DFT results

SevenNet-0 (machine-learned potential) gives rhombohedral PbCd5Se6 (space group R3, #146) a volume of 31 Å³ per atom.
rev-vdW-DF2 gives orthorhombic ordered ReSTe0.5Se0.5 (space group Imm2, #44) a volume of 20 Å³ per atom.
PBEsol gives ZnTe a volume of 28 Å³ per atom. Experimentally, it has a volume of 28.22 Å³/atom (diffraction).
HISS predicts that orthorhombic TaAsSe (space group Pbcm, #57) has a volume of 19 Å³ per atom.
PBEsol gives tetragonal ordered Zn0.2Hg0.8Se0.4Te0.6 (space group I-4m2, #119) a volume of 31 Å³ per atom.
LDA gives tetragonal Y2Sc2CAs2 (space group I4/mmm, #139) a volume of 19 Å³ per atom.
PET-OMat-S+D3(BJ) (machine-learned potential) gives rhombohedral ordered Cd0.5Mg0.5S0.5Se0.5 (space group R3m, #160) (+0.75% (0001) biaxial strain) a volume of 26 Å³ per atom.
rev-vdW-DF2 predicts that HfTiO4 (space group I41md) (+1.2% uniaxial strain along [001]) has a volume of 12 Å³ per atom.
PBEsol gives Ir3Si (space group I4/mcm) a volume of 14 Å³ per atom.
vdW-DF2 gives orthorhombic AgZnCl3 (space group Cmc2_1, #36) a volume of 27 Å³ per atom.
PET-OMAD-S (machine-learned potential) predicts that monoclinic ordered GeS0.75Te0.25 (space group C2/m, #12) has a volume of 21 Å³ per atom.
PBEsol predicts that rhombohedral Sn2Cd3S2Te3 (space group R-3m, #166) has a volume of 25 Å³ per atom.
r2SCAN+SOC gives tetragonal La3Zn2Ga (space group P4/mmm, #123) (-1.5% (100) biaxial strain) a volume of 26 Å³ per atom.
r2SCANh gives hexagonal RbAgTe (space group P-6m2, #187) a volume of 35 Å³ per atom.
r2SCAN gives zinc-blende CdS (space group F-43m) (+2% uniaxial strain along [001]) a volume of 25 Å³ per atom. In the lab, unstrained CdS (F-43m) shows a volume of 24.81 Å³/atom (diffraction).
optB88-vdW predicts that rock-salt InSe (space group Fm-3m) (+1.5% biaxial strain in the (001) plane) (remark: doubtful: the k-mesh, or the interpolation on it, may be too coarse) has a volume of 27 Å³ per atom.
PBEsol predicts that CsCl-type NiAl (+1% [110] uniaxial strain) has a volume of 12 Å³ per atom. In the lab, unstrained NiAl (Pm-3m) shows a volume of 11.96 Å³/atom (diffraction).
PBEsol predicts that V4NiPd (space group Cmmm) (-1.5% biaxial strain in the (001) plane) has a volume of 13 Å³ per atom.
r2SCAN predicts that tetragonal CaMgSi (space group P4/nmm, #129) has a volume of 23 Å³ per atom. Experimentally, CaMgSi (Pnma) has a volume of 22.68 Å³/atom (100 K, diffraction).
HSE06 gives tetragonal ordered CuIn0.5Ga0.5Te2 (space group I-4, #82) (+0.75% (110) biaxial strain) a volume of 29 Å³ per atom.
OFR2 predicts that trigonal ordered Sn0.375Ge0.25Si0.375 (space group P3m1, #156) (under 0.5 GPa) has a volume of 25 Å³ per atom.
MS-PBEl gives cubic perovskite CsCaCl3 (space group Pm-3m, #221) a volume of 34 Å³ per atom.
LDA gives In2Al2As3Sb (space group Amm2) a volume of 26 Å³ per atom.
PET-MAD-S 1.6 (machine-learned potential) predicts that orthorhombic RhAsTe (space group Pca2_1, #29) has a volume of 20 Å³ per atom.
MACE-MPA-0+D3(BJ) (machine-learned potential) predicts that trigonal Ca2Al2Se5 (space group P-3m1, #164) (+1% (0001) biaxial strain) has a volume of 26 Å³ per atom.
MACE-MPA-0 (machine-learned potential) gives tetragonal ScAu (space group P4/nmm, #129) a volume of 21 Å³ per atom. In the lab, ScAu (Pm-3m) shows a volume of 19.14 Å³/atom (diffraction).
HSE06 predicts that ScZrRhCu (space group F-43m) has a volume of 17 Å³ per atom.
SG4 predicts that orthorhombic In5GaP4Sb2 (space group C222, #21) (+1% [010] uniaxial strain) has a volume of 27 Å³ per atom.
r2SCAN gives tetragonal SrCo2GeP (space group I4mm, #107) a volume of 17 Å³ per atom.
r2SCAN+SOC gives tetragonal TiVC (space group I4_1md, #109) a volume of 12 Å³ per atom.
HSE06 predicts that orthorhombic Ta5Al (space group Cmmm, #65) has a volume of 18 Å³ per atom.
HSE06 predicts that orthorhombic SrCuCrAs2 (space group F222, #22) has a volume of 21 Å³ per atom.